Computed values

* WMo4S10 [Cm]: GLLB-SC hole eff. mass (directional harmonic avg.) 0.691 m_0
* SnGe5Se2Te4 [Cm], +2% uniaxial strain along [001], other dimensions held: PBE hole eff. mass (directional harmonic avg.) 0.232 m_0, strain-induced change in total energy 2.531 meV/atom, uniaxial stress (+ tensile, − compressive) 1.417 GPa
* Cu2InAlTe4 [I-4], uniaxially strained by +2.4% along [110]: optB88-vdW hole eff. mass (directional harmonic avg.) 0.134 m_0, strain-induced change in total energy 2.878 meV/atom, uniaxial stress (+ tensile, − compressive) 1.295 GPa
* InGaS3 [C2/m], -0.5% biaxial strain parallel to (001): r2SCAN (remark: doubtful) hole eff. mass (directional harmonic avg.) 1.027 m_0
* GaAlB2P4 [Pmm2]: PBE+rVV10L hole eff. mass (directional harmonic avg.) 0.733 m_0
* TlInClBr [P4mm], +1% uniaxial strain along [001]: PBE hole eff. mass (directional harmonic avg.) 0.458 m_0, strain-induced change in total energy 0.146 meV/atom, uniaxial stress (+ tensile, − compressive) 0.147 GPa
* Li4SrN2 [I41/amd], -1% biaxial strain in the (001) plane: PBEsol+D3(BJ) hole eff. mass (directional harmonic avg.) 3.972 m_0
* smithsonite (ZnCO3) [R-3c], +1.6% biaxial strain in the (0001) plane, other dimensions held: PBEsol hole eff. mass (directional harmonic avg.) 1.695 m_0, strain-induced change in total energy 5.354 meV/atom, ⟨σ∥⟩ (tension positive) 5.498 GPa
* CdZnSn4O10 [Amm2]: LAK (remark: doubtful) hole eff. mass (directional harmonic avg.) 1.277 m_0
* Ti2Si3C5 [P3m1], uniaxially strained by +1.6% along [1-100]: LDA (remark: doubtful) hole eff. mass (directional harmonic avg.) 0.709 m_0
* ZrS2 (zirconium(IV) sulfide) [Pca21], uniaxially strained by +0.75% along [100]: rev-vdW-DF2 hole eff. mass (directional harmonic avg.) 0.360 m_0
* Sn3Ge5Se7Te [Pm], +3.6% shear strain between [100] and [010]: LDA hole eff. mass (directional harmonic avg.) 0.276 m_0, strain-induced change in total energy 4.379 meV/atom, stress in shear 1.628 GPa
* GeSnS2Se2, sheet, +2.4% uniaxial strain along a shortest lattice vector, other dimensions held: PBEsol hole eff. mass (directional harmonic avg.) 0.458 m_0, strain-induced change in total energy 4.474 meV/atom, uniaxial stress (tension positive) 1.631 N/m
* 2H-tungsten diselenide: GFN1-xTB (tight binding) hole eff. mass (directional harmonic avg.) 0.771 m_0, shear modulus (VRH average) 40.04 GPa, E_VRH 96.66 GPa, stiffness matrix element C11 183.2 GPa, stiffness matrix element C12 24.11 GPa [observed: WSe2 (2H (Bernal-stacked) bilayer, P63/mmc): hole mass = 0.38 m_e (few layers, 2 layers, scanning SET compressibility); WSe2 (P63/mmc): Young's modulus = 258.6 GPa (monolayer)]
* LiAgF2 [Cm]: PBEsol (remark: doubtful: the differences between the cells may be largely numerical noise or rounding) hole eff. mass (directional harmonic avg.) 3.342 m_0
* SrPbSe2 [R-3m]: PBEsol hole eff. mass (directional harmonic avg.) 0.317 m_0, shear modulus (VRH average) 27.67 GPa, E_VRH 69.93 GPa, stiffness matrix element C11 82.85 GPa, stiffness matrix element C12 25.11 GPa
* tetragonal zirconium dioxide, applied [001]–[100] shear of +4.5%: PBE (remark: doubtful) hole eff. mass (directional harmonic avg.) 1.642 m_0
* Cd3Sc2SiO8 [Cm]: LDA (remark: doubtful) hole eff. mass (directional harmonic avg.) 2.991 m_0
* La2GaAlO6 [P4/mmm], under 5 GPa pressure: PBEsol (remark: doubtful: the k-points may have missed a band edge, or a crossing of bands) hole eff. mass (directional harmonic avg.) 1.257 m_0
* W2Se3S, sheet: PBEsol hole eff. mass (directional harmonic avg.) 0.447 m_0
* LaY5O9 [Cm], +1.6% biaxial (001) strain at constant perpendicular cell length: LDA (remark: doubtful) hole eff. mass (directional harmonic avg.) 1.824 m_0
* Al3PAs2 [P3m1]: MS2 hole eff. mass (directional harmonic avg.) 0.320 m_0
* Y2AlN3 [P-3m1], under 8 GPa pressure: GLLB-SC hole eff. mass (directional harmonic avg.) 0.455 m_0
* CdSnSi2O7 [C2]: LDA hole eff. mass (directional harmonic avg.) 1.971 m_0